Calculations on MnCo₂FeN (space group P4/mmm, No. 123) with PBEsol (remark: without LO-TO splitting) yield a highest phonon wavenumber at q = 0 (without LO–TO splitting) of 624 cm^-1.
Calculations on AgBO₂ (space group C2/c, No. 15) with r2SCAN+D3(BJ) (remark: without LO-TO splitting) yield a highest phonon wavenumber at q = 0 (without LO–TO splitting) of 1241 cm^-1.
Calculations on BaSbO₃ (space group R3̄, No. 148) with PBEsol (remark: without LO-TO splitting) yield a highest phonon wavenumber at q = 0 (without LO–TO splitting) of 568 cm^-1. As measured, BaSbO3 (breathing-distorted cubic perovskite, Fm-3m) has a highest zone-centre phonon of 672 cm⁻¹ (powder, Raman scattering).
Calculations on HfV₂Ga₄ (space group I4/mmm, No. 139) with HSE06 (remark: without LO-TO splitting) yield a highest phonon wavenumber at q = 0 (without LO–TO splitting) of 314 cm^-1.
With PBEsol, we obtain for Ag₂CdSiSeTe₃ (space group Cm, No. 8) (remark: without LO-TO splitting) a highest phonon wavenumber at q = 0 (without LO–TO splitting) of 367 cm^-1.
Calculations on V2TaNbN4 (space group P3m1) with PBEsol (remark: without LO-TO splitting) yield a highest phonon wavenumber at q = 0 (without LO–TO splitting) of 693 cm^-1.
Calculations on CoPt₃O₆ (space group Cmmm, No. 65) (at 4 GPa) with r2SCAN (remark: not the ground state; without LO-TO splitting) yield a highest phonon wavenumber at q = 0 (without LO–TO splitting) of 756 cm^-1.
With MACE-MPA-0 (machine-learned potential), we obtain for D022 VAl3 (space group I4/mmm) (+0.5% biaxial strain in the (110) plane) (remark: without LO-TO splitting) a highest phonon wavenumber at q = 0 (without LO–TO splitting) of 331 cm^-1.
With PBEsol, we obtain for InVO₄-III (+0.8% uniaxial strain along [100]) (remark: without LO-TO splitting) a highest phonon wavenumber at q = 0 (without LO–TO splitting) of 929 cm^-1. In the lab, unstrained InVO4 (Cmcm) shows a highest zone-centre phonon of 918 cm⁻¹ (Raman).
Calculations on VMnAl2 (space group F-43m) (-1% uniaxial strain along [110]) with PET-OMat-S (machine-learned potential) (remark: without LO-TO splitting) yield a highest phonon wavenumber at q = 0 (without LO–TO splitting) of 402 cm^-1.
With SevenNet-l3i5 (machine-learned potential), we obtain for LaIn₂BiTe₄ (space group P2/m, No. 10) (+3.6% biaxial strain in the (001) plane, other dimensions held) (remark: without LO-TO splitting) a highest phonon wavenumber at q = 0 (without LO–TO splitting) of 103 cm^-1.
Calculations on CaPtSn₂Si (space group I4mm, No. 107) with r2SCAN (remark: without LO-TO splitting) yield a highest phonon wavenumber at q = 0 (without LO–TO splitting) of 387 cm^-1.
Calculations on Ca₆SnPbNF (space group F4̄3m, No. 216) with SevenNet-0 (machine-learned potential) (remark: without LO-TO splitting) yield a highest phonon wavenumber at q = 0 (without LO–TO splitting) of 377 cm^-1.
With PBEsol, we obtain for YIn6GaN8 (space group P3m1) (remark: without LO-TO splitting) a highest phonon wavenumber at q = 0 (without LO–TO splitting) of 643 cm^-1.
Calculations on Ti6Nb3NiPd2 (space group Cmmm) (+3.38% shear strain between [100] and [001]) with PET-OMat-S (machine-learned potential) (remark: without LO-TO splitting) yield a highest phonon wavenumber at q = 0 (without LO–TO splitting) of 253 cm^-1.
With PET-OMat-S (machine-learned potential), we obtain for PtAuIn (space group Imma) (remark: without LO-TO splitting) a highest phonon wavenumber at q = 0 (without LO–TO splitting) of 194 cm^-1.